DFT results

We ran r2SCAN on VIn2Ga2 in Fmmm, orthorhombic and found that its atomic volume is 22.0 Å3/atom.

We ran r2SCAN on Y3ScSb3Te in Amm2, orthorhombic and found that its atomic volume is 28.8 Å3/atom.

When MgNi5Te6 in P-31m, trigonal is calculated with r2SCAN, the atomic volume is 19.5 Å3/atom.

When Cd3Se2Te in Imm2, orthorhombic is calculated with PET-OMat-S (machine-learned potential), the atomic volume is 31.9 Å3/atom.

When K2Li2SnTe4 in Fmm2, orthorhombic is calculated with PBEsol, the atomic volume is 30.7 Å3/atom.

When Ir2Pt in I4/mmm, tetragonal is calculated with r2SCAN, the atomic volume is 14.6 Å3/atom.

When MoRu3Al2 in P4/mmm, tetragonal is calculated with PET-OMAD-S (machine-learned potential), the atomic volume is 13.6 Å3/atom.

When Ta2Pd4Au3 in C2/m is calculated with MACE-MPA-0 (machine-learned potential), the atomic volume is 16.3 Å3/atom.

We ran PBEsol on Sr2PbF6 in Immm, orthorhombic and found that its atomic volume is 16.3 Å3/atom.

We ran MACE-MPA-0 (machine-learned potential) on CoAgCu5 in R3m, rhombohedral and found that its atomic volume is 12.8 Å3/atom.

We ran PBEsol on Ba2GeO2Te2 in P21/m, monoclinic and found that its atomic volume is 25.3 Å3/atom.

When Ba2ThS6 in P42/nmc is calculated with HSE06, the atomic volume is 27.2 Å3/atom. When it is measured, the volume is 26.68 Å³/atom (100 K, diffraction).

We ran HSE06+D3 on BiIn2Sb3Te9 in Cm, monoclinic and found that its atomic volume is 32.2 Å3/atom.

When Lu3NiGa2InGe2 in Amm2, orthorhombic is calculated with PBEsol, the atomic volume is 18.6 Å3/atom.

When NbMo4CuAl2 in Pm, monoclinic is calculated with r2SCAN+D3(BJ), the atomic volume is 15.0 Å3/atom.

We ran PET-OMAD-S (machine-learned potential) on Zr6CuAs2 in P-62m, hexagonal and found that its atomic volume is 19.1 Å3/atom.